First-principles data

monoclinic ordered Ta₀.₅Nb₀.₅Ir₅ (space group C2/m, No. 12)
functional: r²SCAN
ρ_calc: 20.73 g/cm³
mean distance to the closest neighbouring atom: 2.712 angstrom
cell length a: 7.770 angstrom
b: 7.783 angstrom
unit cell dimension c: 6.133 angstrom
lattice angle β of the conventional cell: 108.5 deg

CO2 (space group Cc)
functional: r²SCAN
average volume per atom: 7.9 Å³/atom
lab value: CO2 (Pa-3): volume 14.82 Å³/atom (150 K, diffraction)

Ge4SeTe3 (space group Cm), -2.4% biaxial strain in the (001) plane
functional: HSE
average volume per atom: 25.8 Å³/atom

orthorhombic IrRu₅ (space group Cmmm, No. 65), pressure: 6 GPa
functional: MACE-MPA-0 (machine-learned potential)
average volume per atom: 13.9 Å³/atom

trigonal Al₃B₃P₄As₂ (space group P3m1, No. 156)
functional: GGA-PBEsol
c44: 48.61 GPa
Poisson's ratio (Voigt–Reuss–Hill average): 0.253
Vickers hardness (empirical model): 9.061 GPa
aggregate compressional wave velocity V_P: 7.476 km/s
isotropic aggregate V_S: 4.301 km/s
Debye temperature from elastic wave velocities: 558.4 K

CdSn2O3 (space group P4mm)
functional: M06-SX
calculated band gap: 0.66 eV

monoclinic Ni₅S (space group C2/m, No. 12)
functional: optB86b-vdW
D(E) averaged from about 0.2 eV below to about 0.2 eV above E_F: 1.172 states/eV per atom

monoclinic Cl (space group P2₁/c, No. 14)
functional: rev-vdW-DF2
Hill shear modulus: 5.28 GPa
VRH-averaged elastic modulus E: 13.52 GPa
Poisson's ratio (Voigt–Reuss–Hill average): 0.280

tetragonal ZrPd₂Co (space group P4/mmm, No. 123)
functional: MACE-MPA-0 (machine-learned potential)
Hill shear modulus: 83.54 GPa
VRH-averaged elastic modulus E: 216.6 GPa
c11: 257.2 GPa
c12: 144.1 GPa
c13: 129.6 GPa
c33: 274.9 GPa

orthorhombic ordered Cd₀.₅Zn₀.₅S₀.₅Se₀.₅ (space group Pmm2, No. 25)
functional: PBE0
calculated band gap: 2.68 eV
lab value: Cd0.5Zn0.5S0.5Se0.5 (wurtzite, P63mc): band gap 2.43 eV (film, 300 K, optical transmission)

orthorhombic Sr₄TiGeO₈ (space group Cmmm, No. 65)
functional: r²SCAN
remark: doubtful
hole effective mass (harmonic mean over directions): 1.460 m₀

cubic ordered Ca₃Sn₀.₅Si₀.₅O (space group Fm3̄m, No. 225)
functional: HSE
average volume per atom: 21.7 Å³/atom